Formula	Space group	Functional	Rigidity modulus [GPa]	Young modulus [GPa]	Negative ratio of transverse to axial strain	ρ [g cm⁻³]	Bulk modulus −V(∂P/∂V) [GPa]	Universal anisotropy index A^U	measured
intermetallic Hf$_3$TaRu$_4$	No. 123	r²SCAN	95.1	250	0.31	14.1	222	0.07	-
intermetallic VRhPtZn	No. 99	r²SCAN	98.8	256	0.30	12.4	209	0.48	-
CaLa2Ag6	P6/mmm	r²SCAN	14.0	38.6	0.38	7.30	46.9	0.76	-
LaNiIrAs2	P4/nmm	r²SCAN	52.5	140	0.33	9.88	139	0.02	-
La$_2$Rh$_4$Sn$_3$As (lanthanum rhodium tin arsenide)	No. 115	r²SCAN	35.1	96.0	0.37	8.79	122	0.13	-
thoreaulite (SnTa$_2$O$_6$)	-	r²SCAN	71.4	180	0.26	8.20	121	0.74	-
intermetallic YAuZnIn	No. 216	r²SCAN	27.5	74.8	0.36	9.50	88.5	0.89	-
intermetallic Ca$_4$LaIn$_5$	No. 123	r²SCAN	21.8	55.4	0.27	5.03	40.2	3.5	-
ZnGa2S4	P-42m	r²SCAN	34.9	87.2	0.25	3.81	58.0	1.0	ZnGa2S4 (phase not stated): density 3.8 g/cm³ (structure assignment uncertain)
intermetallic YbNiGa$_2$	No. 63	r²SCAN	39.3	101	0.29	8.99	76.5	0.98	-
La$_6$MgGe$_2$S$_{14}$	No. 143	r²SCAN	33.4	85.3	0.28	4.40	64.1	0.14	-
γ-Si$_3$N$_4$	No. 227	r²SCAN	274	640	0.17	4.03	322	0.57	shear modulus 247.5 GPa (cubic spinel (gamma), ceramic, Brillouin scattering), Young's modulus 583.8 GPa (cubic spinel (gamma), ceramic, Brillouin scattering), Poisson's ratio 0.28 (γ, 298 K), density 4.03 g/cm³ (γ, spinel), bulk modulus 300 GPa (cubic spinel, isentropic, Birch-Murnaghan fit to shock data, zero-pressure density assumed, shock Hugoniot measurement)
ZrAs$_2$ (zirconium arsenide)	No. 129	r²SCAN	52.3	137	0.31	6.92	118	1.4	-
intermetallic CaIn$_2$Ga$_2$	No. 139	r²SCAN	13.0	35.9	0.38	5.73	51.2	7.2	-
Hf3Fe2Zn	P4/mmm	r²SCAN	64.3	166	0.29	12	134	0.03	-
intermetallic SrIrGa$_6$	No. 123	r²SCAN	35.1	91.9	0.31	7.53	81.0	0.10	-
LuCuS2	P3m1	r²SCAN	39.7	103	0.30	6.49	84.0	0.67	-
Sr$_2$ScPt$_3$As$_4$ (strontium scandium platinum arsenide)	No. 115	r²SCAN	34.7	93.0	0.34	8.83	96.9	0.05	-
Sc$_3$Zn$_3$O (scandium zinc oxide)	No. 227	r²SCAN	82.4	198	0.20	5.40	111	0.02	-
intermetallic Tb$_4$CoCd	No. 216	r²SCAN	26.7	69.9	0.31	8.92	60.0	0.05	-
intermetallic NbPd$_5$Ag$_2$	No. 139	r²SCAN	60.1	160	0.34	11.1	163	0.40	-
U$_4$Ru$_7$As$_6$ (uranium ruthenium arsenide)	No. 229	r²SCAN	91.1	233	0.28	12	176	0.01	-
HgCd3S4	P-43m	r2SCAN+rVV10	15.3	42.4	0.39	5.49	62.7	1.5	-
SrMg2WN4	Pmn21	r²SCAN	45.4	119	0.31	5.31	99.4	1.2	-